Simulation summary

Pr4N2Se3 (C2/c); DFT-r2SCAN; V/N: 24.8 Å^3/atom [experiment: volume = 24.10 Å³/atom (diffraction)]